Computed values

| compound | symmetry | case | theory | result | experiment |
|---|---|---|---|---|---|
| Zn6WTeN8 | Pm | uniaxial strain ∥ [001]: +2.4%, transverse dimensions constant | SevenNet-l3i5 (machine-learned potential) | ΔE vs. the undeformed cell 4.571 meV per atom; axial stress under uniaxial loading (tensile positive) 4.685 GPa | - |
| MgSnZnO3 | P3m1 | - | PBEsol | formation energy -1.67 eV/atom | - |
| MnCrF4 | Cmmm | - | r2SCAN | magnetic moment per atom 0.17 μB per atom | - |
| CaMg2Sb2 | P-3m1 | +0.75% (0001) biaxial strain | LDA | volume per atom 27.3 Å³/atom | unstrained CaMg2Sb2 (P-3m1): volume 28.51 Å³/atom (diffraction) |